DFT results

Experiment gives unstrained Ga2O3 (corundum, R-3c) a = 4.982, c = 13.439 Å. Experiment gives unstrained Ga2O3 (α, R-3c) a density of 6.44 g/cm³ (X-ray density). Within DFT (PBEsol), alpha-gallium(III) oxide (No. 167) ((0001) biaxial strain, ε = -1%) is found to have a lattice constant a of 4.956 Å, a lattice constant c of 13.56 Å, a density of 6.474 g/cm³, a mean distance to the nearest neighbour of 1.922 Å, a shortest distance from O to its first shell of neighbours of 1.922 Å and a longest distance from O to its first shell of neighbours of 2.072 Å.
Pb3ZrTi2O9 (Cm) was studied in DFT (PBEsol), where its lattice constant a equals 10.07 Å, its lattice constant b equals 5.612 Å, its lattice constant c equals 6.969 Å, its density equals 8.038 g/cm³, its mean distance to the nearest neighbour equals 2.015 Å and its β of the conventional cell equals 92.16 °.
A sheet of MnPS3 was studied in DFT (PBE) (remark: not the ground state), where its lattice constant a equals 6.086 Å, its mean distance to the nearest neighbour equals 2.165 Å, its height between the outermost atoms equals 3.249 Å, its shortest distance from S to its first shell of neighbours equals 2.052 Å and its longest distance from S to its first shell of neighbours equals 2.052 Å.
Within DFT-LDA, In2PSb (P3m1) is found to have a lattice constant a of 4.330 Å, a lattice constant c of 7.161 Å, a density of 5.461 g/cm³, a mean distance to the nearest neighbour of 2.600 Å, a shortest distance from Sb to its first shell of neighbours of 2.729 Å and a longest distance from Sb to its first shell of neighbours of 2.797 Å.
Within r2SCAN meta-GGA, monoclinic TaW3GeSi7 (No. 8) (uniaxial strain ∥ [010]: +3%) is found to have a lattice constant a of 8.527 Å, a lattice constant b of 3.330 Å, a lattice constant c of 12.46 Å, a density of 9.847 g/cm³, a mean distance to the nearest neighbour of 2.613 Å and a shortest distance from Si to its first shell of neighbours of 2.589 Å.
Within DFT (PBE), Mn3Fe3GaBi (P-6m2) (-2% uniaxial strain along [0001]) is found to have a lattice constant a of 5.464 Å, a lattice constant c of 4.154 Å, a density of 9.446 g/cm³, a mean distance to the nearest neighbour of 2.523 Å, a shortest distance from Ga to its first shell of neighbours of 2.673 Å and a longest distance from Ga to its first shell of neighbours of 2.739 Å.
In the lab, Cs3Sb (Fm-3m) at ambient pressure shows a = 9.128 Å (powder). In the lab, Cs3Sb (cubic, Fm-3m) at ambient pressure shows a density of 4.4 g/cm³. cubic caesium antimonide (at a pressure of 0.5 GPa) was studied in DFT (PBEsol), where its lattice constant a equals 8.929 Å, its density equals 4.856 g/cm³, its mean distance to the nearest neighbour equals 3.866 Å, its shortest distance from Cs to its first shell of neighbours equals 3.866 Å, its longest distance from Cs to its first shell of neighbours equals 3.866 Å and its change in volume equals -3.761 %.
cubic BaSrFeBiSe6 (No. 216) (at a pressure of 0.5 GPa) was studied in DFT (PBE), where its lattice constant a equals 10.42 Å, its density equals 5.653 g/cm³, its mean distance to the nearest neighbour equals 2.716 Å, its shortest distance from Bi to its first shell of neighbours equals 2.782 Å, its longest distance from Bi to its first shell of neighbours equals 2.782 Å and its change in volume equals -1.167 %.
Within DFT (PBE), tetragonal Ba2MnHgS4 (No. 123) (magnetic ordering: ferromagnetic) is found to have a lattice constant a of 4.725 Å, a lattice constant c of 10.79 Å, a density of 4.539 g/cm³ and a mean distance to the nearest neighbour of 2.581 Å.
monoclinic InGaAl2AsSb3 (No. 6) was studied in r2SCAN meta-GGA, where its lattice constant a equals 7.119 Å, its lattice constant b equals 4.321 Å, its lattice constant c equals 7.514 Å, its density equals 4.875 g/cm³, its mean distance to the nearest neighbour equals 2.599 Å and its β of the conventional cell equals 90.01 °.
Within DFT (PBE), monoclinic TaTiPd2Si4 (No. 6) (at a pressure of 2.5 GPa) is found to have a lattice constant a of 4.781 Å, a lattice constant b of 3.642 Å, a lattice constant c of 6.921 Å, a density of 7.638 g/cm³, a mean distance to the nearest neighbour of 2.489 Å and a shortest distance from Pd to its first shell of neighbours of 2.456 Å.
Cs2Pb2Cl3Br3 (P4mm) (at 0.5 GPa) was studied in DFT (PBEsol), where its lattice constant a equals 5.698 Å, its lattice constant c equals 11.54 Å, its density equals 4.550 g/cm³, its mean distance to the nearest neighbour equals 3.017 Å, its shortest distance from Cs to its first shell of neighbours equals 3.681 Å and its longest distance from Cs to its first shell of neighbours equals 4.086 Å.
monoclinic HfPt3Si4 (No. 6) was studied in r2SCAN meta-GGA, where its lattice constant a equals 5.663 Å, its lattice constant b equals 3.636 Å, its lattice constant c equals 6.237 Å, its density equals 11.33 g/cm³, its mean distance to the nearest neighbour equals 2.469 Å and its β of the conventional cell equals 90.64 °.
Within DFT (PBE), orthorhombic Au3Ag2In2Sn2 (No. 44) ((100) biaxial strain, ε = -0.75%) is found to have a lattice constant a of 4.638 Å, a lattice constant b of 4.650 Å, a lattice constant c of 19.70 Å, a density of 9.955 g/cm³, a mean distance to the nearest neighbour of 2.818 Å and a shortest distance from Au to its first shell of neighbours of 2.806 Å.
tetragonal CoNi4Si10 (No. 87) ((001) biaxial strain, ε = -2%) was studied in r2SCAN meta-GGA, where its lattice constant a equals 8.284 Å, its lattice constant c equals 5.490 Å, its density equals 5.064 g/cm³, its mean distance to the nearest neighbour equals 2.294 Å, its shortest distance from Co to its first shell of neighbours equals 2.291 Å and its longest distance from Co to its first shell of neighbours equals 2.291 Å.
triclinic K2Ge2Cr2O7 (No. 1) was studied in PBE+U, where its lattice constant a equals 5.646 Å, its lattice constant b equals 5.716 Å and its lattice constant c equals 8.546 Å.
trigonal Ga2AlN3 (No. 156) was studied in DFT-LDA, where its lattice constant a equals 3.130 Å, its lattice constant c equals 15.24 Å, its density equals 5.352 g/cm³, its mean distance to the nearest neighbour equals 1.902 Å, its shortest distance from Ga to its first shell of neighbours equals 1.917 Å and its longest distance from Ga to its first shell of neighbours equals 1.941 Å.
Within DFT (PBEsol), rhombohedral ordered Zr0.5Ti0.5N (No. 166) ((0001) biaxial strain, ε = -0.8%) is found to have a lattice constant a of 3.081 Å, a lattice constant c of 15.26 Å, a density of 6.635 g/cm³, a mean distance to the nearest neighbour of 2.161 Å, a shortest distance from Zr to its first shell of neighbours of 2.243 Å and a longest distance from Zr to its first shell of neighbours of 2.243 Å.
Within DFT (PBEsol), rhombohedral ordered Ge0.125Si0.875 (No. 146) ((0001) biaxial strain, ε = +1.6%) is found to have a lattice constant a of 9.545 Å, a lattice constant c of 5.689 Å, a density of 2.988 g/cm³, a mean distance to the nearest neighbour of 2.358 Å, a shortest distance from Si to its first shell of neighbours of 2.342 Å and a longest distance from Si to its first shell of neighbours of 2.448 Å.
In the lab, InGaZnO4 (R-3m) shows a density of 6.1 g/cm³ (single crystal, epitaxial film, X-ray reflectivity). InGaZnO4 (R3m) (+1% biaxial strain in the (0001) plane) was studied in DFT (PBEsol), where its lattice constant a equals 3.351 Å, its lattice constant c equals 25.55 Å, its density equals 6.295 g/cm³, its mean distance to the nearest neighbour equals 1.989 Å, its shortest distance from O to its first shell of neighbours equals 1.935 Å and its longest distance from O to its first shell of neighbours equals 2.206 Å.
Within DFT (PBE), monoclinic Ga3Nb3N8 (No. 6) ((100) biaxial strain, ε = +1%) is found to have a lattice constant a of 8.121 Å, a lattice constant b of 3.381 Å, a lattice constant c of 8.326 Å, a density of 4.913 g/cm³, a mean distance to the nearest neighbour of 1.939 Å and a shortest distance from Ga to its first shell of neighbours of 1.913 Å.
Within DFT (PBEsol), Co2Pd3Si10 (I4/mmm) (-1.6% biaxial strain in the (001) plane) is found to have a lattice constant a of 3.759 Å, a lattice constant c of 30.16 Å, a density of 5.594 g/cm³, a mean distance to the nearest neighbour of 2.376 Å, a shortest distance from Co to its first shell of neighbours of 2.273 Å and a longest distance from Co to its first shell of neighbours of 2.324 Å.
Within PBE+D3(BJ), monoclinic SnPtS2Se2 (No. 6) (uniaxial strain ∥ [010]: +2.4%) is found to have a lattice constant a of 6.383 Å, a lattice constant b of 3.798 Å, a lattice constant c of 10.61 Å, a density of 6.918 g/cm³, a mean distance to the nearest neighbour of 2.537 Å and a shortest distance from S to its first shell of neighbours of 2.428 Å.
Within DFT (PBEsol), orthorhombic InBAsP (No. 31) ((001) biaxial strain, ε = -2.4%) is found to have a lattice constant a of 3.602 Å, a lattice constant b of 7.415 Å, a lattice constant c of 5.430 Å, a density of 5.301 g/cm³, a mean distance to the nearest neighbour of 2.113 Å and a shortest distance from In to its first shell of neighbours of 2.475 Å.
Within DFT (PBEsol), monoclinic ordered Ta0.5Nb0.5 (No. 11) is found to have a lattice constant a of 2.837 Å, a lattice constant b of 4.621 Å, a lattice constant c of 5.453 Å, a density of 12.92 g/cm³, a mean distance to the nearest neighbour of 2.818 Å and a β of the conventional cell of 100.1 °.
HfPtS4 (P2/m) (-1% uniaxial strain along [100]) was studied in PBE+D3(BJ), where its lattice constant a equals 5.577 Å, its lattice constant b equals 3.593 Å, its lattice constant c equals 5.871 Å, its density equals 7.089 g/cm³, its mean distance to the nearest neighbour equals 2.441 Å and its shortest distance from Pt to its first shell of neighbours equals 2.414 Å.
hexagonal Ru6Ge2Si (No. 174) ((0001) biaxial strain, ε = -1%) was studied in DFT (PBEsol), where its lattice constant a equals 6.076 Å, its lattice constant c equals 3.853 Å, its density equals 10.51 g/cm³, its mean distance to the nearest neighbour equals 2.384 Å, its shortest distance from Ru to its first shell of neighbours equals 2.292 Å and its longest distance from Ru to its first shell of neighbours equals 2.983 Å.
Within DFT (PBE), rhombohedral BiRuO3 (No. 161) (uniaxial strain ∥ [0001]: +0.75%) is found to have a lattice constant a of 5.786 Å, a lattice constant c of 12.84 Å, a density of 9.586 g/cm³, a mean distance to the nearest neighbour of 2.130 Å, a shortest distance from O to its first shell of neighbours of 2.067 Å and a longest distance from O to its first shell of neighbours of 2.078 Å.
rhombohedral ScLaBiAlO6 (No. 146) was studied in DFT-LDA, where its lattice constant a equals 5.486 Å, its lattice constant c equals 13.50 Å, its density equals 7.301 g/cm³ and its mean distance to the nearest neighbour equals 2.011 Å.
Within DFT (PBEsol), rhombohedral TiSi4C5 (No. 160) ((0001) biaxial strain, ε = +1%) is found to have a lattice constant a of 3.145 Å, a lattice constant c of 38.59 Å, a density of 3.320 g/cm³, a mean distance to the nearest neighbour of 1.907 Å, a shortest distance from C to its first shell of neighbours of 1.882 Å and a longest distance from C to its first shell of neighbours of 2.057 Å.
Within DFT (PBE), rhombohedral Ti3Cr2Fe2B3 (No. 166) is found to have a lattice constant a of 2.987 Å and a lattice constant c of 47.38 Å.
Within DFT (PBEsol), tetragonal Ba2TiSnO6 (No. 123) ((001) biaxial strain, ε = +1.2%) is found to have a lattice constant a of 4.108 Å, a lattice constant c of 8.025 Å, a density of 6.586 g/cm³, a mean distance to the nearest neighbour of 2.174 Å, a shortest distance from O to its first shell of neighbours of 1.935 Å and a longest distance from O to its first shell of neighbours of 2.077 Å.